When C (space group Fd-3m) (+0.8% uniaxial strain along [001]) is calculated with GFN1-xTB (tight binding), the calculated smallest direct gap is 5.916 eV. In the lab, unstrained C (Fd-3m) shows a smallest direct gap of 7.3 eV (ultraviolet reflectance with Kramers-Kronig analysis).
When ScYGaN3 (space group P3m1) is calculated with SCAN, the calculated smallest direct gap is 2.228 eV.
We ran HSE06 on InAl2As3 (space group I-4m2) and found that its calculated smallest direct gap is 1.904 eV.
When zinc-blende ZnO (at 1.5 GPa) is calculated with PBE0@PBE, the calculated smallest direct gap is 3.200 eV. Experiment gives ZnO (zinc blende, F-43m) at ambient pressure a band gap of 3.27 eV.
We ran HSE06 on zinc-blende AlP (space group F-43m) and found that its calculated smallest direct gap is 4.236 eV. Measurements on it find a smallest direct gap of 3.63 eV (zincblende, 4 K, optical).
We ran HSE06@PBE on SrGaSiH (space group P3m1) (+1.2% biaxial strain in the (0001) plane) and found that its calculated smallest direct gap is 1.597 eV.
We ran HSE06@PBE on MgCdS2 (space group P-4m2) (+1% biaxial strain in the (001) plane) and found that its calculated smallest direct gap is 3.111 eV.
When α-gallium trifluoride is calculated with AM05, the calculated smallest direct gap is 5.074 eV. In the lab, it shows a band gap of 9.6 eV (rhombohedral).
When InScN2 (space group P3m1) is calculated with GW (G0W0@PBEsol), the calculated smallest direct gap is 2.246 eV.
We ran HSE06 on zinc-blende GaAs (space group F-43m) and found that its calculated smallest direct gap is 1.405 eV. As measured, it has a band gap of 1.4 eV (300 K).
When half-Heusler YNiSb (-1.5% uniaxial strain along [001]) is calculated with PBEsol, the calculated smallest direct gap is 1.243 eV.
When thallium indium sulfide-II is calculated with LDA, the calculated smallest direct gap is 0.928 eV. Experimentally, TlInS2 (layered, C2/c) has a smallest direct gap of 2.58 eV (10 K, absorption and reflection spectroscopy).
We ran TASK on rock-salt caesium fluoride (space group Fm-3m) (at 2 GPa) and found that its calculated smallest direct gap is 7.853 eV.
We ran HSE06 on zinc-blende BP (space group F-43m) (-0.5% uniaxial strain along [110]) and found that its calculated smallest direct gap is 4.293 eV. Experimentally, BP (F-43m) has a smallest direct gap of 4.25 eV (film, photo- and electroreflectance).
When delafossite LaCuO2 is calculated with LDA, the calculated smallest direct gap is 2.477 eV.
When BeZnSeTe (space group R3m) (-3% biaxial strain in the (0001) plane) is calculated with HSE06@PBE, the calculated smallest direct gap is 2.408 eV.
When LiF (lithium fluoride) (+0.5% biaxial strain in the (111) plane) is calculated with revPBE, the calculated smallest direct gap is 9.322 eV. In experiments on unstrained LiF (NaCl structure, Fm-3m), the band gap is 13.6 eV.
We ran HSE06 on ScAlN2 (space group R-3m) (+1.6% biaxial strain in the (0001) plane, other dimensions held) and found that its calculated smallest direct gap is 3.922 eV.
When Li3Sb (space group Fm-3m) is calculated with PBE0@PBE, the calculated smallest direct gap is 3.662 eV. Experiment gives Li3Sb (Fm-3m) a smallest direct gap of 3.1 eV (film, optical).
We ran HSE06 on B6P (boron subphosphide) (space group R-3m) and found that its calculated smallest direct gap is 3.516 eV.
When GaBP2 (space group P3m1) (at 6 GPa) is calculated with HSE06@PBE, the calculated smallest direct gap is 1.960 eV.
We ran HSE06@PBE on rock-salt SrS (space group Fm-3m) (+0.5% uniaxial strain along [001]) and found that its calculated smallest direct gap is 3.989 eV. When unstrained SrS (NaCl type, Fm-3m) is measured, the smallest direct gap is 4.83 eV (single crystal, 2 K, direct gap at X point).
We ran AM05 on zinc-blende beryllium selenide (space group F-43m) and found that its calculated smallest direct gap is 4.312 eV. When it is measured, the smallest direct gap is 5.5 eV (zincblende, direct gap at zone centre).
When NaNCS (space group R3m) is calculated with GW (G0W0@PBE), the calculated smallest direct gap is 6.761 eV.
When GaAl3As4 (space group P-43m) is calculated with LDA, the calculated smallest direct gap is 1.242 eV. Measurements on Ga0.25Al0.75As (alloy, F-43m) find a smallest direct gap of 2.42 eV (300 K, Schottky barrier photoresponse).
When B3N2P (space group I-4m2) (-1% biaxial strain in the (100) plane) is calculated with GFN1-xTB (tight binding), the calculated smallest direct gap is 3.930 eV.
When K2S (dipotassium sulfide) (space group Fm-3m) (+3% uniaxial strain along [111], other dimensions held) is calculated with HSE06@PBE, the calculated smallest direct gap is 3.435 eV.
We ran r2SCAN on AlBNAs (space group R3m) (+2.4% biaxial strain in the (10-10) plane, other dimensions held) and found that its calculated smallest direct gap is 0.663 eV.
When cubic Li3Bi (space group Fm-3m) is calculated with GW (G0W0@LDA), the calculated smallest direct gap is 1.848 eV.
When MgZnO2 (space group P4/mmm) is calculated with GW (G0W0@PBE), the calculated smallest direct gap is 4.454 eV. Measurements on MgZnO2 (alloy, P63mc) find a band gap of 4.5 eV (film).
We ran PBE0@PBE on Ga2InN3 (space group I-4m2) and found that its calculated smallest direct gap is 2.372 eV.
When sphalerite (zinc(II) sulfide) (+1% uniaxial strain along [111], other dimensions held) is calculated with PBE, the calculated smallest direct gap is 2.160 eV. Measurements on unstrained ZnS (zincblende, F-43m) find a band gap of 3.85 eV (19 K, measured value quoted from literature).